Ca3(BO3)2 (R-3c) was studied in DD-r2SCANH, where its calculated band gap equals 8.68 eV.
Within HSE06, Hg₂SnSe₄ (I-42m) is found to have a calculated band gap of 1.19 eV.
Tl4OF2 (R-3m) was studied in r2SCAN+rVV10, where its calculated band gap equals 0.00 eV.
CsClF2 (R-3m) was studied in DD-r2SCANH with spin-orbit coupling, where its calculated band gap equals 9.20 eV.
Within r2SCAN, Cs₂Y₂W₃O₁₃ (C2/c) is found to have a calculated band gap of 3.83 eV.
Within PBE, Cs₂Au (Pnma) is found to have a calculated band gap of 0.00 eV.
Within HSE06, IrSi₂As₃ (P2₁/m) is found to have a calculated band gap of 0.00 eV.
As measured, Pb3MgNb2O9 (alloy, Pm-3m) has a band gap of 3.41 eV (spectroscopic ellipsometry). Within HSE06, PMN (Pb₃MgNb₂O₉) (Cmmm) is found to have a calculated band gap of 3.03 eV.
La2FePtO6 (C2/m) was studied in HSE06, where its calculated band gap equals 1.05 eV.
LiMoN₂H₃ (P-6m2) was studied in vdW-DF3-opt2, where its calculated band gap equals 1.78 eV.
Within an optimally tuned hybrid with spin-orbit coupling, defect chalcopyrite HgAl₂S₄ is found to have a calculated band gap of 3.79 eV.
Within r2SCAN+D4, LiTeCl2 (R-3m) is found to have a calculated band gap of 1.13 eV.
GaAsCl₈ (F-43m) was studied in HSE06, where its calculated band gap equals 1.97 eV.
Within an optimally tuned hybrid with spin-orbit coupling, CsGaSbBr₇ (Cm) is found to have a calculated band gap of 4.60 eV.
Within r2SCAN, SrCa(TeO3)2 (P21/c) is found to have a calculated band gap of 3.92 eV.
Within HSE06, K₃AgSe₂ (R-3c) is found to have a calculated band gap of 2.97 eV.